{"formula": "Cu2HgSiTe2S2", "sg": "C2", "xc": "DFT (r2SCAN)", "net spin moment [Bohr magnetons per atom]": 0.0}
{"formula": "Na11La3H8O6", "sg": "Cmmm, #65", "xc": "PBEsol ΔSCF, scaled to measurement", "estimated energy of the first Ce³⁺ 4f–5d absorption band [eV]": 2.48}
{"formula": "Zn2Be3Ge2Si3N10", "sg": "Pmc21, #26", "xc": "a search for surface states (r2SCAN)", "theoretical band gap at the surface [eV]": 3.36}
{"formula": "Mg2CdS3", "sg": "P3m1, #156", "xc": "DFT (r2SCAN)", "net spin moment [Bohr magnetons per atom]": 0.0}
{"formula": "SrMg2Rh2", "sg": "I4/mmm, #139", "xc": "DFT (r2SCAN)", "atomic volume [Å³ per atom]": 21}
{"formula": "Mg5Ag9", "sg": "P4/mmm, #123", "case": "(107) face", "xc": "DFT (r2SCAN)", "surface energy [J/m2]": 1.0}
{"formula": "KCd26Se26I", "sg": "F-43m", "xc": "HSEsol", "theoretical band gap [eV]": 1.3}
{"formula": "Li2Mg5In2O9", "sg": "C2/m", "case": "interstitial H", "xc": "the study of a defect in DD-RSH-CAM (with r2SCAN+rVV10's lattice and size correction)", "ΔE_form(H_i, q = +1, EF = E_VBM) from DD-RSH-CAM with a H2(g) reservoir [eV]": -3.05}